{"compound": "K2ScTlI6", "space_group": "R3", "method": "r2SCAN", "ρ_calc [g/cm^3]": 3.995, "mean nearest-neighbor separation [angstrom]": 3.081, "a-axis lattice constant [angstrom]": 8.523, "cell length c [angstrom]": 21.58, "average distance from the Sc site to its 6 nearest neighbors [angstrom]": 2.912}
{"compound": "Mg3Ir2RhIn3", "space_group": "P-62m", "method": "PBEsol", "elastic tensor component C33 [GPa]": 168.4, "elastic tensor component C44 [GPa]": 37.50, "polycrystalline Poisson's ratio ν (Hill average)": 0.331, "v_L (polycrystal) [km s⁻¹]": 4.325, "S-wave velocity of the polycrystalline material [km s⁻¹]": 2.175, "Θ_D (elastic) [K]": 281.2}
{"compound": "Ta3NbN4", "space_group": "P-6m2", "method": "PET-MAD-S 1.6 (machine-learned potential)", "remark": "without LO-TO splitting", "highest phonon wavenumber at q = 0 (without LO–TO splitting) [cm⁻¹]": 730}
{"compound": "vacancy-ordered double perovskite Cs2PtBr6", "method": "mBEEF", "computed E_g (direct) [eV]": 2.027, "measured": "optical gap = 1.88 eV (powder)"}
{"compound": "MgGa2SiN4", "space_group": "I-42m", "method": "LDA", "volume [A^3/atom]": 11}
{"compound": "Ba2FeO3", "space_group": "Immm", "method": "HSE06", "volume [A^3/atom]": 17}
{"compound": "Sc6Co3IrSn2", "space_group": "I4mm", "method": "r2SCAN", "remark": "doubtful: it relaxed to a cell whose proportions differ from the given one's by over 8%", "formation energy from the elements [eV/atom]": -0.6}
{"compound": "CdInAlSe3Te", "space_group": "P1", "method": "PBEsol", "CBM effective mass [m_e]": 0.13}
{"compound": "Cs2TeCl4I2", "space_group": "I4/mmm", "system": "1.5 GPa", "method": "PBEsol", "remark": "without LO-TO splitting", "highest phonon wavenumber at q = 0 (without LO–TO splitting) [cm⁻¹]": 268}
{"compound": "HfTiN2O", "space_group": "I4mm", "method": "r2SCAN", "remark": "doubtful", "direction-averaged hole mass m_h (harmonic mean) [m_e]": 0.553}
{"compound": "Ti3Mo5", "space_group": "P-4m2", "method": "HISS", "computed bandgap energy [eV]": 0.0}
{"compound": "MgLaZnIn2", "space_group": "I-4m2", "method": "PET-MAD-S 1.6 (machine-learned potential)", "minimum optical phonon frequency ω_min at the Γ point (imaginary modes negative) [cm⁻¹]": 59.14}
{"compound": "BaSr2ZnSi2O8", "space_group": "P-3m1", "system": "under biaxial strain of -0.75% in the (11-20) plane", "method": "HSE06", "computed bandgap energy [eV]": 6.4}
{"compound": "CuCdAlS3", "space_group": "Cm", "method": "HSE06", "a-axis lattice constant [angstrom]": 12.87, "b lattice parameter [angstrom]": 3.850, "cell length c [angstrom]": 5.560, "ρ_calc [g/cm^3]": 3.991, "mean nearest-neighbor separation [angstrom]": 2.304, "β angle of the conventional unit cell [°]": 115.4}
{"compound": "Ca3MgPSbI2", "space_group": "Pm", "system": "in the unit cell of Ca3MgPAsI2", "method": "PBEsol", "remark": "without LO-TO splitting", "highest phonon wavenumber at q = 0 (without LO–TO splitting) [cm⁻¹]": 308}
{"compound": "YLuCu2Te4", "space_group": "P2/m", "method": "PET-OMat-S (machine-learned potential)", "minimum optical phonon frequency ω_min at the Γ point (imaginary modes negative) [cm⁻¹]": 39.59}
{"compound": "MgY2F8", "space_group": "C2/m", "system": "+1.5% uniaxial strain along [010]", "method": "r²SCAN+D3(BJ)-ATM", "remark": "without LO-TO splitting", "highest phonon wavenumber at q = 0 (without LO–TO splitting) [cm⁻¹]": 615}
{"compound": "Ta2RuAl3", "space_group": "R-3m", "method": "r2SCAN", "ρ_calc [g/cm^3]": 9.847, "mean nearest-neighbor separation [angstrom]": 2.654, "a-axis lattice constant [angstrom]": 5.112, "cell length c [angstrom]": 12.16, "average distance from the Ta site to its 16 nearest neighbors [angstrom]": 3.002}
{"compound": "Rb2LuGaBr6", "space_group": "R-3", "method": "r2SCAN", "formation energy from the elements [eV/atom]": -1.9}
{"compound": "Zr2InC", "space_group": "R-3m", "method": "PBEsol", "remark": "without LO-TO splitting", "highest phonon wavenumber at q = 0 (without LO–TO splitting) [cm⁻¹]": 581}
{"compound": "W2CoRh", "space_group": "Pmm2", "method": "r2SCAN", "λ_e-ph": 0.595, "electron mean free path (EMFP) at room temperature [nm]": 4.996}
{"compound": "Au2AgSn3In2", "space_group": "C222", "system": "in the unit cell of Au2Ni3AgIn2", "method": "PBEsol", "electronic DOS in a window of about ±0.2 eV centered on the Fermi energy [states/eV per atom]": 0.329}
{"compound": "BaTiAs2", "space_group": "P6_3/mmc", "system": "under biaxial strain of +3.6% in the (0001) plane", "method": "r2SCAN", "out-of-plane strain normal to (0001) [%]": -2.825}
{"compound": "In2Al2AsBi3", "space_group": "R3m", "method": "PBEsol", "remark": "doubtful; metallic, and in good metals electrons carry most of the heat; the lattice part leaves out scattering by electrons, so may be too high", "κ_L along the c axis at room temperature [W/m·K]": 1.645}
{"compound": "GaAl2BSb4", "space_group": "Pm", "method": "PBEsol", "bulk elastic modulus [GPa]": 61}
{"compound": "Zr2SiGeO8", "space_group": "I-4m2", "system": "under biaxial strain of -1% in the (110) plane", "method": "rigid-ion Morse (force field)", "E(ε) − E(0) [meV/atom]": 2.396, "mean in-plane normal stress in the tension-positive convention [GPa]": -3.430}
{"compound": "In6As2PSb3", "space_group": "C2/m", "method": "PET-MAD-S 1.6 (machine-learned potential)", "bulk elastic modulus [GPa]": 58}
{"compound": "PtS2", "space_group": "P63mc", "method": "PET-MAD-S 1.6+D3(BJ) (machine-learned potential)", "orientation-averaged phonon thermal conductivity at room temperature [W/m·K]": 130.1, "phonon thermal conductivity κ_ph in the plane normal to c at room temperature [W/m·K]": 192.4, "κ_L along the c axis at room temperature [W/m·K]": 5.653, "isotropic average of the lattice thermal conductivity tensor at room temperature in the absence of isotopic disorder [W/m·K]": 139.2, "measured": "PtS2 (P-3m1): thermal conductivity = 85.6 W/(m K) (film, 4 nm, in the basal plane, 295 K, optothermal Raman)"}
{"compound": "InAlAsSb", "space_group": "Pmm2", "system": "under biaxial strain of -3.6% in the (100) plane", "method": "optB86b-vdW", "computed E_g (direct) [eV]": 0.382}
{"compound": "HgGaAsS", "space_group": "R3m", "method": "PBEsol", "volume [A^3/atom]": 24}
{"compound": "YInO3", "space_group": "R3c", "method": "HSE06", "formation energy from the elements [eV/atom]": -2.6}
{"compound": "Ti2MoPd", "space_group": "P4/mmm", "method": "HSE06", "remark": "without LO-TO splitting", "highest phonon wavenumber at q = 0 (without LO–TO splitting) [cm⁻¹]": 306}